L21 MnNi$_{2}$Al was studied in vdW-DF2, where its wavenumber of the lowest-lying optical phonon at the Brillouin zone centre (negative if imaginary) equals 147.6 cm⁻¹.
Within rSCAN, TiP-type zirconium monoarsenide (space group P6$_{3}$/mmc) (strained +3.6% in shear between [11$\bar{2}$0] and [0001]) is found to have a density of states within about 0.2 eV of the Fermi energy of 0.320 states/eV per atom, an E$_{strain}$ of 9.488 meV atom⁻¹ and a shear stress τ of 4.128 GPa.
4H-tin disulfide (strained +1.8% in shear between [0001] and [1$\bar{1}$00]) was studied in r2SCAN+D3(BJ) (remark: without LO-TO splitting), where its maximum zone-center phonon frequency (no LO-TO splitting) equals 363 cm⁻¹. Experimentally, unstrained SnS2 (P-3m1) has a highest zone-centre phonon of 339 cm⁻¹ (single crystal, room-temperature far-infrared reflectivity).
rhombohedral LaSr$_{4}$ (space group R$\bar{3}$m) was studied in LDA, where its mean atomic volume equals 44 Å^3/atom.